Calculated properties

Task: estimate the DFT (r2SCAN) result for ZnCo2Se4 (C2/m).
Answer: volume 18.1 Å³/atom

Q: What does DFT (r2SCAN) give for TiNbCN (R3m)?
A: The volume is 10.4 Å³/atom.

Q: What does r2SCAN+rVV10 give for Ba3 Bi1 Br3 O3 (Pnma)?
A: The volume is 27.1 Å³/atom.

Q: What does DFT (r2SCAN) give for Cs1 Ge2 Ir2 (I4/mmm)?
A: The volume is 25.0 Å³/atom.

Task: estimate the r2SCAN+rVV10 result for F3 K3 O3 Te1 (R3).
Answer: volume 16.7 Å³/atom

Q: What does vdW-DF-cx give for stannous selenide (SnSe) (P-3m1)?
A: The volume is 28.8 Å³/atom.
When SnSe (Fm-3m) is measured, the volume is 27.27 Å³/atom (diffraction).

Q: What does DFT (PBE) give for Gd2 S4 Zn1 (Pc)?
A: The volume is 22.2 Å³/atom.

Q: What does DFT (r2SCAN) give for Li8GdAg (P4mm)?
A: The volume is 21.6 Å³/atom.